First-principles data

Q: What does r2SCAN+rVV10 give for Li$_3$SbS$_4$ [Pmn2$_1$]?
A: The volume is 21.6 Å³ per atom.

Q: What does DFT-r2SCAN give for Hf18Nb8CuC18N9 [R-3m] (no spin)?
A: The volume is 11.8 Å³ per atom.

Task: estimate the DFT-r2SCAN result for Ga2Si2O7 [P-1].
Answer: volume 11.0 Å³ per atom

Q: What does r2SCANh give for Bi2O3 [P21212]?
A: The volume is 18.0 Å³ per atom.
In the lab, Bi2O3 (P-421c) shows a volume of 16.91 Å³/atom (diffraction).

Q: What does DFT-r2SCAN give for Ni$_2$CoSc$_2$Si [Cmcm]?
A: The volume is 13.5 Å³ per atom.

Q: What does r2SCAN+rVV10 give for Cs2KSiF7 [P4/mbm]?
A: The volume is 17.7 Å³ per atom.

Task: estimate the DFT-r2SCAN result for Y2Be3N4 [Fmmm].
Answer: volume 11.0 Å³ per atom

Task: estimate the r2SCAN+D4 result for Ta2Se [P4/ncc].
Answer: volume 19.8 Å³ per atom
Experiment gives Ta2Se (P4/nmm) a volume of 18.67 Å³/atom (diffraction).

Q: What does r2SCANh give for Cu16B15AsSe16S16 [P1]?
A: The volume is 15.7 Å³ per atom.

Q: What does DFT-r2SCAN give for Zn$_6$Ru [Fm$\bar{3}$m]?
A: The volume is 14.9 Å³ per atom.

Q: What does DFT-HSE06 give for SnBeCuLiS$_4$ [I$\bar{4}$]?
A: The volume is 19.0 Å³ per atom.

Q: What does DFT-r2SCAN give for KGe3TaO9 [P-6c2]?
A: The volume is 15.4 Å³ per atom.
In experiments on it, the volume is 15.25 Å³/atom (diffraction).